DFT results

r²SCAN+rVV10 gives LiCdBi (Cmcm) a mean density of states in a window of roughly ±0.2 eV centred on E_F of 0.392 states/eV per atom.
In the lab, unstrained TeO2 (alpha-TeO2 (paratellurite), P41212) shows a smallest direct gap of 3.79 eV (powder, diffuse reflectance spectroscopy). HSE06 predicts that gamma-TeO2 (+2% uniaxial strain along [001], other dimensions held) (remark: doubtful: a control may not isolate what it is meant to, or may not be quite as described) has a theoretical E_g (direct) of 4.632 eV.
r2SCAN predicts that YBiO2Se (Cmcm) (+2.4% biaxial strain in the (100) plane) has a conduction-band effective mass of 0.52 m0.
r2SCAN gives In3Ga4NAs6 (R3m) a crystallographic density D_x of 5.474 g cm⁻³, an average nearest-neighbor distance ⟨d_NN⟩ of 2.417 Å, a lattice constant a of 4.046 Å, a lattice parameter c of 69.77 Å and a mean N-site bond distance (CN = 4) of 2.323 Å.